| formula | space group | system | functional | remark | result | experimental value |
|---|---|---|---|---|---|---|
| CsAgF6 | R-3 | - | HSE06 hybrid DFT | - | calculated least direct gap 3.78 eV | - |
| Lu2Ni15Zn2 | R-3m | - | r2SCAN meta-GGA | - | net moment 0.30 μB/atom | - |
| K$_2$Cu(SO$_4$)$_2$·2H$_2$O | P2$_1$/c | - | r²SCAN+rVV10 | the magnetic order is undecided | net moment 0.05 μB/atom | - |
| Nb$_4$LaNaO$_{12}$ | I4/mmm | - | r2SCAN meta-GGA | - | energy of formation -3.00 eV/atom | - |
| Mo$_2$KF$_6$ | I$\bar{4}$m2 | - | r²SCAN+U | - | largest atomic moment 2.28 μB; magnetisation 0.00 T; lead of parallel spins over the best other order -44.7 meV per magnetic atom | - |
| Sc$_3$GeC | Pm$\bar{3}$m | - | r2SCAN meta-GGA | - | energy of formation -0.85 eV/atom | - |
| CoMg$_4$O$_5$ | I4/m | - | r²SCAN+U | - | shear modulus 122.2 GPa; Young's modulus 296 GPa | - |
| manganese chloride (MnCl$_2$) | I$\bar{4}$2d | - | r²SCAN+U | - | largest atomic moment 4.33 μB; magnetisation 0.00 T; lead of parallel spins over the best other order -45 meV per magnetic atom | - |
| Ir$_5$La$_2$B$_2$ | R$\bar{3}$m | - | r2SCAN meta-GGA | - | volume 15.7 Å³/atom | - |
| KCN | Pmmn | - | GGA-PBE | - | volume 23.6 Å³/atom | - |
| RuFe$_2$Ba$_3$O$_9$ | R3m | - | r2SCAN meta-GGA | - | density 6.33 g/cm³; energy above competing phases 6 meV/atom; cohesive energy 5.36 eV/atom | - |
| CH$_3$PCl$_3$ | P1 | - | r2SCAN meta-GGA | - | volume 20.1 Å³/atom | - |
| UTh$_3$O$_8$ | R$\bar{3}$m | - | r²SCAN+U | the magnetic order is undecided | largest atomic moment 1.74 μB; magnetisation 0.13 T; lead of parallel spins over the best other order 0.0 meV per magnetic atom | - |
| Rb2HgTe2 | Ibam | - | GGA-PBE | - | volume 43.8 Å³/atom | - |
| sulfur (S) | P3$_1$21 | - | r²SCAN+rVV10 | - | volume 24.7 Å³/atom | S (Fddd): volume = 25.78 Å³/atom (diffraction) |
| FeMnF$_6$ | P$\bar{1}$ | - | r2SCAN meta-GGA | - | energy of formation -2.71 eV/atom | - |
| cubic LaTiO3 | Pm-3m | - | PBEsol+DMFT at 600 K, paramagnetic | - | mass enhancement by DMFT 1.4; electronic heat capacity coefficient γ by DMFT, per formula unit 7.1 mJ/(mol K²); largest instantaneous local moment along one axis by DMFT 1.31 μB; paramagnet's largest lasting local moment along one axis by DMFT 0.2 μB; paramagnet's gap by DMFT 0.0 eV | LaTiO3 (Pnma): band gap = 0.2 eV (300 K, optical conductivity) |
| Rb2MnPdCl6 | P4/mmm | - | r²SCAN+U | - | energy of formation -1.61 eV/atom | - |
| Ir$_3$Ta$_2$Hf$_3$ | Cmcm | - | r2SCAN meta-GGA | - | density 16.10 g/cm³; energy above competing phases 155 meV/atom; cohesive energy 7.71 eV/atom; states at Fermi level 0.73 per eV per atom | - |
| TlCsF$_3$ | Fm$\bar{3}$m | - | HSE06 hybrid DFT | - | volume 22.6 Å³/atom | - |
| MoWRa$_2$O$_6$ | I4/mmm | - | r²SCAN+U | - | largest atomic moment 1.69 μB; magnetisation 0.00 T; lead of parallel spins over the best other order -130 meV per magnetic atom | - |
| Rb2FeBr5 | P4/mmm | - | r²SCAN+rVV10 | - | largest atomic moment 3.87 μB; magnetisation 0.00 T; lead of parallel spins over the best other order -162 meV per magnetic atom | - |
| rubidium metatitanate (Rb$_2$TiO$_3$) | Cmcm | spin polarization neglected | r²SCAN+U | - | density 3.52 g/cm³ | - |
| C$_3$N$_2$Cl$_2$O$_2$ | P$\bar{3}$m1 | - | r²SCAN+D4 | - | energy of formation -0.23 eV/atom | - |